Calculated properties

GGA-PBEsol run on hexagonal BaMg3Pd2 in P6/mmm finished: atomic volume = 22.5 Å³/atom
HSE06 with spin-orbit coupling run on orthorhombic AgAuCl2 in Pccm finished: theoretical band-gap energy = 2.52 eV
anisotropic Eliashberg theory in PBEsol run on orthorhombic CaAu2 in Imma finished: superconducting critical temperature T_c (anisotropic Migdal–Eliashberg) = 0.0 K
HSE run on trigonal K2NaH3 in P-3m1 finished: theoretical band-gap energy = 4.48 eV
r²SCAN+rVV10 run on Ti2AuN in P63/mmc finished: atomic volume = 13.2 Å³/atom
r²SCAN+rVV10 run on cubic Tl3CuI4 in I-43m (remark: without LO-TO splitting) finished: ω_max(Γ) = 107 1/cm
r²SCAN run on tetragonal lithium thulium oxide in I41/amd finished: E_f = -3.27 eV/atom
r²SCAN run on rhombohedral AgHS in R3m finished: magnetization M = 0.00 μB/atom
r²SCAN+rVV10 run on orthorhombic Ba3SiS in Pnma finished: crystallographic density D_x = 4.04 g/cm³, energy above the convex hull of competing phases = 68 meV/atom, E_coh = 4.11 eV/atom
r²SCAN run on LaCoGe3 in I4mm finished: atomic volume = 18.6 Å³/atom [observed: volume = 18.67 Å³/atom (diffraction)]
r²SCAN+rVV10 run on monoclinic BaAsS3 in P21/c finished: pressure coefficient of the mean refractive index = 46.80 10⁻³ per GPa, largest stress-optical coefficient = 31.26 per TPa, largest longitudinal-mode acousto-optic figure of merit = 104.3 10⁻¹⁵ s³/kg, largest Brillouin scattering figure of merit n⁷p²/ρv = 2134.9 10⁻⁹ m² s/kg
r²SCAN run on Zr2Ag in I4/mmm finished: E_f = -0.10 eV/atom